Zn4TeSeCl4 (C2/m)
functional: rVV10
E_f: -0.81 eV/atom

Ga3AlSbAs3 (Amm2)
functional: MACE-MPA-0 (machine-learned potential)
E_f: -0.30 eV/atom

ZnCdHg3STe4 (Cm)
functional: HSE06
E_f: -0.40 eV/atom

K3BP2 (C2/c)
functional: BEEF-vdW
E_f: -0.46 eV/atom

MgSc2Hf (P4/mmm)
functional: PBEsol
E_f: -0.03 eV/atom

Heusler HfPd2Sn (Fm-3m)
functional: HSE06
E_f: -0.89 eV/atom

CdInSbS (R3m)
functional: r2SCAN
E_f: -0.45 eV/atom

SrMgC2O6 (R-3)
functional: SevenNet-l3i5 (machine-learned potential)
E_f: -2.18 eV/atom

Pb3PtS7Te (R3m)
functional: PBEsol
E_f: -0.17 eV/atom

YAuZnAl2 (I4mm)
functional: r2SCAN
E_f: -0.65 eV/atom

ScRuCoIn (F-43m)
functional: RPA@PBEsol
remark: doubtful: it includes the strain energy of another functional's geometry
E_f: -0.27 eV/atom

Ti4MoPd (P4/mmm)
functional: vdW-DF3-opt1
remark: doubtful: it includes the strain energy of another functional's geometry
E_f: -0.26 eV/atom

Sr2CaAu (Amm2)
functional: PBEsol
E_f: -0.35 eV/atom

BiInS3 (R-3)
functional: rev-vdW-DF2
remark: doubtful: it includes the strain energy of another functional's geometry
E_f: -0.53 eV/atom

ZrNbRu2 (P4/mmm)
functional: optB88-vdW
E_f: -0.43 eV/atom

Ca2ZnTe3 (P6_322)
functional: PET-OMat-S (machine-learned potential)
E_f: -1.05 eV/atom

MgSn2 (C2/c)
functional: HSE06
remark: doubtful: it includes the strain energy of another functional's geometry
E_f: 0.00 eV/atom

LiRuF6 (P312)
functional: MS2
remark: doubtful: it includes the strain energy of another functional's geometry
E_f: -2.03 eV/atom

SiC (Pnnm)
functional: PBEsol
E_f: 0.09 eV/atom
experiment: SiC (phase not stated): formation enthalpy = -65.3 kJ/mol (298 K, marked uncertain)

Pd2In (Fd-3m)
functional: PBEsol
E_f: -0.21 eV/atom
experiment: Pd2In (Pnma): formation enthalpy = -181.2 kJ/mol (powder, 320 K, liquid-tin solution calorimetry)

Al5P2As3 (R3m)
functional: PET-MAD-S 1.6 (machine-learned potential)
E_f: -0.66 eV/atom

CaCuTeF (P4/nmm)
functional: SevenNet-0 (machine-learned potential)
E_f: -1.86 eV/atom

infinite-layer BaCuO2
functional: PBEsol
E_f: -1.71 eV/atom

Ag2Au2TeSe (Cmm2)
functional: LDA
E_f: 0.04 eV/atom

BaCa3Zn2 (P4mm)
functional: PET-OMat-S (machine-learned potential)
E_f: -0.15 eV/atom

TaPt2Ni (I4/mmm)
functional: PBEsol
E_f: -0.68 eV/atom

CdBiP (I212121)
functional: LAK
remark: doubtful: it includes the strain energy of another functional's geometry
E_f: 0.04 eV/atom

Cs2SrCdCl6 (Fm-3m)
functional: PBEsol
E_f: -1.93 eV/atom

TaWGe2Si2 (Cmmm)
functional: r2SCAN
E_f: -0.15 eV/atom

Ba2SH2 (I4/mmm)
functional: LDA
E_f: -1.24 eV/atom

GdCuMnGe2 (I-4m2)
functional: PBEsol
E_f: -0.50 eV/atom

CdPb3Se3Te (R3m)
functional: PBEsol
E_f: -0.37 eV/atom